DFT results

Within DFT (PBE), ScNbGe2 in Amm2 is found to have a density of states N(E) averaged over approximately EF ± 0.2 eV of 0.577 states/eV per atom and a mean carrier speed at the Fermi energy of 3.553 10⁵ m/s. orthorhombic NbTaTiN3 in Imm2, #44 (+1% uniaxial strain along [010]) was studied in DFT (r2SCAN), where its distance from titanium to the furthest atom in its first coordination sphere equals 2.200 Å and its strain averaged over the two transverse directions equals -0.210 %. Within hybrid DFT (HSE06), an isolated sheet of Sn2ZrHfSe8 is found to have a calculated lowest direct band-gap energy E_dir of 1.745 eV. GeWO5 in Pm (on the lattice of SnWO5) was studied in DFT (PBE) (remark: doubtful), where its density of states N(E) averaged over approximately EF ± 0.2 eV equals 0.072 states/eV per atom. Within DFT (PBE), monoclinic Pb4MgSe3Te2 in Cm, #8 is found to have a volume per atom of 30.6 Å3/atom. Within DFT (LDA), cubic cupric sulfate in F-43m, #216 is found to have a density of states N(E) averaged over approximately EF ± 0.2 eV of 0.986 states/eV per atom, a degree of spin polarisation around EF of -98.64 % and a largest local spin magnetic moment μ_spin of 0.580 μB. As measured, CuSO4 (Pnma) has an ordered moment of 1 μB (powder, for Cu, neutron diffraction). Within DFT (r2SCAN), monoclinic PbSi5N8 in Pm, #6 is found to have a conduction-band effective mass of 0.57 m_0. tetragonal PdFeB2 in I-4m2, #119 was studied in PET-OMat-S (machine-learned potential), where its ΔHf equals -0.13 eV/atom. trigonal Al2NP in P3m1, #156 was studied in DFT (PBE), where its polycrystalline shear modulus in the Voigt-Reuss-Hill approximation equals 58.05 GPa, its VRH-averaged elastic modulus E equals 148.3 GPa, its C11 equals 182.5 GPa, its C12 equals 72.89 GPa, its C13 equals 62.12 GPa and its C33 equals 245.9 GPa. Within PET-MAD-S 1.6 (machine-learned potential), orthorhombic Sn2SrBaSe6 in Imm2, #44 is found to have a ΔHf of -1.08 eV/atom. ZnSe in R3m (+1.5% biaxial strain in the (0001) plane) was studied in Stillinger-Weber (force field), where its volume per atom equals 23.2 Å3/atom. In experiments on unstrained ZnSe (F-43m), the volume is 22.76 Å³/atom (diffraction). TiWCo4 in F-43m was studied in DFT (PBE), where its ΔHf equals -0.11 eV/atom. Within HSE06@PBE, trigonal ZnMgO2 in P3m1, #156 is found to have a calculated bandgap energy of 3.46 eV. Measurements on Mg0.5Zn0.5O (alloy) find a band gap of 4.5 eV (film, metastable solid solution). trigonal ZrHf2S6 in P-3m1, #164 was studied in MACE-MPA-0+D3(BJ) (machine-learned potential), where its ΔHf equals -1.68 eV/atom. rhombohedral Pt4NiCoRu2 in R-3m, #166 was studied in DFT (PBEsol), where its ΔHf equals 0.29 eV/atom. Within DFT (PBE), orthorhombic In3NP2 in Immm, #71 is found to have a volume per atom of 18.5 Å3/atom. Within PET-OMat-S (machine-learned potential), trigonal CrAuTe2 in P-3m1, #164 is found to have a volume per atom of 23.7 Å3/atom. tetragonal AlGa2YN4 in I-4m2, #119 was studied in PET-MAD-S 1.6 (machine-learned potential) (remark: without LO-TO splitting), where its highest Γ-point phonon frequency equals 716 cm-1. Within PET-MAD-S 1.6 (machine-learned potential), trigonal Al2AsP in P3m1, #156 is found to have a bulk modulus K of 74 GPa. monoclinic AlGa2In3Sb6 in Cm, #8 was studied in PET-MAD-S 1.6 (machine-learned potential), where its bulk modulus K equals 45 GPa. Within DFT (r2SCAN), triclinic Ta4BiAgO12 in P-1, #2 (remark: doubtful: it includes the strain energy of another functional's geometry) is found to have a ΔHf of -2.45 eV/atom. Within optB86b-vdW, cubic Mo3SiC4 in P-43m, #215 is found to have a volume per atom of 12.2 Å3/atom. Within PET-OMat-S (machine-learned potential), tetragonal Ni9Fe2Mn in P4/mmm, #123 is found to have a polycrystalline shear modulus in the Voigt-Reuss-Hill approximation of 93.90 GPa, a VRH-averaged elastic modulus E of 237.4 GPa, a C11 of 241.7 GPa, a C12 of 129.6 GPa, a C13 of 131.4 GPa and a C33 of 241.8 GPa. Within DFT (PBE), CdHgSeTe in R3m (+3% biaxial strain in the (0001) plane) is found to have a relative change in the (0001) interplanar spacing of -2.240 %. Within DFT (PBE), 4H-carborundum in P63mc, #186 (+3% uniaxial strain along [0001], other dimensions held) is found to have a conduction-band effective mass of 0.35 m_0. When unstrained SiC (4H, P63mc) is measured, the electron mass is 0.36 m_e (conductivity). trigonal ZrHfS2Se2 in P3m1, #156 (+2.4% biaxial strain in the (0001) plane) was studied in PBE+D3(BJ), where its volume per atom equals 23.8 Å3/atom. tetragonal CuBiSeO in P4/nmm, #129 was studied in PET-OMat-S+D3(BJ) (machine-learned potential), where its volume per atom equals 16.9 Å3/atom. monoclinic Ni3CoB2 in C2, #5 (-1.2% biaxial strain in the (100) plane) was studied in DFT (PBE), where its calculated bandgap energy equals 0.00 eV. tetragonal Ga5CoY in P4/mmm, #123 (at 3 GPa) was studied in DFT (PBE) (remark: without LO-TO splitting), where its highest Γ-point phonon frequency equals 261 cm-1. Within DFT (PBE), orthorhombic Ti2N2O in Cmc21, #36 is found to have a ΔHf of -1.84 eV/atom. monoclinic VTiHf2O8 in C2/m, #12 was studied in DFT (r2SCAN) (remark: doubtful: it includes the strain energy of another functional's geometry), where its ΔHf equals -3.40 eV/atom. Within DFT (PBE), PdCrO2 in C2/m (-3% uniaxial strain along [010]) is found to have a lattice parameter a of 5.045 Å, a length of lattice vector b of 2.887 Å, a unit-cell parameter c of 6.363 Å, a density of 7.063 g/cm3, a ⟨dNN⟩ of 1.982 Å and a distance from chromium to the closest atom in its first coordination shell of 1.967 Å.